Calculated properties

HSE06 run on 4H-silicon carbide (P6₃mc, #186), ε_biax = -1.5% in the (112̄0) plane, all other strains zero finished: calculated VBM–CBM gap = 3.09 eV [observed: unstrained SiC (4H polytype, P63mc): band gap = 3.26 eV]
LDA run on Mo₄Ta (I4/mmm, #139) finished: calculated VBM–CBM gap = 0.00 eV
EV93 run on Al4AsSb3 (I-42m) finished: calculated VBM–CBM gap = 1.47 eV
r2SCAN run on GaNiPt₂ (P4/mmm, #123), +6.75% shear, axes [001] and [100] finished: calculated VBM–CBM gap = 0.00 eV
PBE0 run on Na2InScSeS3 (Pm) finished: calculated VBM–CBM gap = 2.72 eV
PBEsol run on AgBaS₂SeY (Cmcm, #63) finished: calculated VBM–CBM gap = 1.35 eV
HSE06 run on Au₂Ge₂Y (I4/mmm, #139) finished: calculated VBM–CBM gap = 0.00 eV
HLE17 run on Cu2NiSiO4 (P2/m), +1.6% uniaxial strain along [001] finished: calculated VBM–CBM gap = 1.55 eV
HISS run on Pt₂Sc₂Zn (C2/m, #12) finished: calculated VBM–CBM gap = 0.00 eV
DD-RSH-CAM run on BaAlGaSe4 (Ama2), +3% uniaxial strain along [001], other dimensions held finished: calculated VBM–CBM gap = 3.96 eV
HSE12 run on HfTa₃W₂ (P4/mmm, #123) finished: calculated VBM–CBM gap = 0.00 eV
r2SCAN run on chalcopyrite copper gallium telluride (I4̄2d, #122), +1% [100] uniaxial strain finished: calculated VBM–CBM gap = 0.70 eV [observed: unstrained CuGaTe2 (chalcopyrite, I-42d): band gap = 1.23 eV]
PBEsol run on GaNb₆Ni (Pm3̄, #200) finished: calculated VBM–CBM gap = 0.00 eV
WC run on Al₂As₃GaInP (Pm, #6) finished: calculated VBM–CBM gap = 0.89 eV
PBE0+SOC run on GaIn₃Se₂Te₂ (R3m, #160), +1.5% shear, axes [11̄00] and [112̄0] finished: calculated VBM–CBM gap = 0.92 eV
HISS run on copper cadmium tin selenide (Cu₂CdSnSe₄) (I4̄2m, #121), using the Cu₂ZnSnSe₄ cell parameters finished: calculated VBM–CBM gap = 1.18 eV [observed: unstrained Cu2CdSnSe4 (tetragonal, I-42m): band gap = 0.96 eV]
r2SCAN run on Al₂As₃In₂P (C2/m, #12), ε_biax = +2.4% in the (001) plane finished: calculated VBM–CBM gap = 0.00 eV
HSE06 run on In5Al3P8 (Cm), on the lattice of In5Al3As8 finished: calculated VBM–CBM gap = 1.49 eV
PBEsol run on anatase (titanium dioxide), ε_biax = +2% in the (100) plane, all other strains zero finished: calculated VBM–CBM gap = 2.08 eV [observed: unstrained TiO2 (anatase, I41/amd): band gap = 3.2 eV (bulk value)]
B1WC run on β-molybdenum disilicide (P6₂22, #180) finished: calculated VBM–CBM gap = 0.73 eV
HSE06 run on AlAs₂In₃Sb₂ (R3m, #160) finished: calculated VBM–CBM gap = 0.00 eV
HSE06 run on zinc telluride (ZnTe), +4.5% shear, axes [001] and [110] finished: calculated VBM–CBM gap = 2.06 eV [observed: unstrained ZnTe (F-43m): band gap = 2.26 eV (bulk)]
PBEsol run on IrRhScSi₂ (I4̄m2, #119) finished: calculated VBM–CBM gap = 0.00 eV
SCAN run on Cs2CuAuBr6 (I4/mmm) finished: calculated VBM–CBM gap = 0.94 eV